In experiments on Rb2PdCl6 (Fm-3m), the volume is 27.69 Å³/atom (diffraction). We ran PET-OMAD-S (machine-learned potential) on vacancy-ordered double perovskite Rb2PdCl6 (Fm-3m) and found that its V/N is 26.7 Å³/atom. When a sheet of Mo2S3Te (Cm) (1 layer) is calculated with PBE+D3(BJ), the effective mass of electrons is 0.63 mₑ.